Calculated properties

Ti6CN5 (space group P-31m) / PBEsol / lowest zone-center optical phonon frequency (negative if imaginary) 244.2 1/cm / phonon-limited in-plane resistivity ρab at room temperature 28.99 micro-ohm cm / phonon-limited electrical resistivity ρc at room temperature 16.15 micro-ohm cm / electron-phonon coupling strength λ 0.432 / average distance an electron travels between collisions at room temperature 7.074 nm
lonsdaleite (C) (space group P63/mmc) / r2SCAN / lowest zone-center optical phonon frequency (negative if imaginary) 541.2 1/cm / average lattice thermal conductivity at room temperature 1780 W/m-K / κL (⊥ c, 300 K) 1824 W/m-K / lattice thermal conductivity κL along c at room temperature 1691 W/m-K / directionally averaged lattice thermal conductivity at room temperature without isotope scattering 2313 W/m-K [observed: C (Fd-3m): thermal conductivity = 2200 W/(m K) (300 K); C (graphite, P63/mmc): thermal conductivity = 2000 W/(m K) (in the basal plane, bulk), thermal conductivity = 6 W/(m K) (along c)]
LuAu2GaS4 (space group I-4) / HSE06 / lowest zone-center optical phonon frequency (negative if imaginary) -35.03 1/cm
CaB2SiO6 (space group R-3) / r2SCAN / lowest zone-center optical phonon frequency (negative if imaginary) 195.0 1/cm
Cs2MoOF5 (space group I4mm), -2.4% biaxial strain in the (001) plane / PET-OMat-S+D3(BJ) (machine-learned potential) / lowest zone-center optical phonon frequency (negative if imaginary) 50.49 1/cm
NaGaAs (space group C2/m) / r2SCAN / lowest zone-center optical phonon frequency (negative if imaginary) 84.68 1/cm
Ga7NAs6 (space group I-4m2) / GFN1-xTB (tight binding) / lowest zone-center optical phonon frequency (negative if imaginary) 39.74 1/cm
Mg3Zn3S4Te2 (space group P3m1) / PBEsol / lowest zone-center optical phonon frequency (negative if imaginary) 22.01 1/cm
ordered Ti2In0.5Al0.5 (space group P-6m2) / MACE-MPA-0 (machine-learned potential) / lowest zone-center optical phonon frequency (negative if imaginary) 60.88 1/cm
YCu4Zn2 (space group I4/mmm), +0.75% (001) biaxial strain / PBEsol / lowest zone-center optical phonon frequency (negative if imaginary) 100.0 1/cm
L12 NbCo3 / HSE06 / lowest zone-center optical phonon frequency (negative if imaginary) 201.8 1/cm
Ca3AlO4F (space group I4/mcm) / PBEsol / lowest zone-center optical phonon frequency (negative if imaginary) 35.36 1/cm / orientationally averaged electronic relative permittivity εr,∞ 3.524 / zero-frequency electronic refractive index (directional average) 1.877 / birefringence n∥ − n⊥ relative to the optic axis -0.006
AlPS3Se (space group P1) / r2SCAN / lowest zone-center optical phonon frequency (negative if imaginary) 82.84 1/cm / orientationally averaged electronic relative permittivity εr,∞ 4.994 / zero-frequency electronic refractive index (directional average) 2.235
ScAgSSe (space group Cm), (010) biaxial strain, ε∥ = -3%, ε⊥ = 0 / MACE-MPA-0 (machine-learned potential) / lowest zone-center optical phonon frequency (negative if imaginary) 64.74 1/cm
AgCuZn4 (space group P4/mmm) / LDA / lowest zone-center optical phonon frequency (negative if imaginary) 94.24 1/cm
Hg2Cd3S4Se (space group R3m) / PET-OMat-S (machine-learned potential) / lowest zone-center optical phonon frequency (negative if imaginary) 22.60 1/cm
AuAl (space group P213), on the lattice of PdAl / r2SCAN / lowest zone-center optical phonon frequency (negative if imaginary) 64.73 1/cm
Li2Cu2SeTe (space group P-6m2) / PBEsol / lowest zone-center optical phonon frequency (negative if imaginary) -83.76 1/cm
BaPbLu4O8 (space group Amm2), +3% (001) biaxial strain / PBEsol / lowest zone-center optical phonon frequency (negative if imaginary) 12.16 1/cm / orientationally averaged electronic relative permittivity εr,∞ 4.986 / zero-frequency electronic refractive index (directional average) 2.233
Cd3HgSn4S4 (space group Cm), +2% strain along [001], no Poisson relaxation / PBEsol / lowest zone-center optical phonon frequency (negative if imaginary) 26.12 1/cm
wurtzite InP (space group P63mc), +4.5% shear strain between [11-20] and [0001] / PET-OMAD-S (machine-learned potential) / lowest zone-center optical phonon frequency (negative if imaginary) 50.19 1/cm
ZrAl3-type Pd3In (space group I4/mmm), ε_[001] = +2%, uniaxial / PET-OMat-S (machine-learned potential) / lowest zone-center optical phonon frequency (negative if imaginary) 90.82 1/cm
ScRhNiCd (space group F-43m) / r2SCAN / lowest zone-center optical phonon frequency (negative if imaginary) 145.4 1/cm
Ga3Al2P2Sb3 (space group R3m), -0.5% biaxial strain in the (0001) plane / PBEsol / lowest zone-center optical phonon frequency (negative if imaginary) 34.49 1/cm
ZrAl2Si (space group I4/mmm) / LDA / lowest zone-center optical phonon frequency (negative if imaginary) 113.7 1/cm
SnGeSe4 (space group C2), -1% uniaxial strain along [100] / HSE06 / lowest zone-center optical phonon frequency (negative if imaginary) 48.16 1/cm
Co2Ni3Ag (space group P4/mmm), +1.5% biaxial strain in the (001) plane / PBEsol / lowest zone-center optical phonon frequency (negative if imaginary) 92.54 1/cm
V2MoZn (space group P4/nmm) / PBEsol / lowest zone-center optical phonon frequency (negative if imaginary) 67.29 1/cm
GeS2 (space group I-42d), ε_[110] = +2.4%, uniaxial / r2SCAN / lowest zone-center optical phonon frequency (negative if imaginary) 97.97 1/cm
CdGa3 (space group P4/mmm) / PET-OMAD-S (machine-learned potential) / lowest zone-center optical phonon frequency (negative if imaginary) 47.37 1/cm
YSbV2O8 (space group I-4m2) / vdW-DF3-opt2 / lowest zone-center optical phonon frequency (negative if imaginary) -34.09 1/cm
Mg2Hg2Se3Te (space group R3m) / r2SCAN / lowest zone-center optical phonon frequency (negative if imaginary) 18.42 1/cm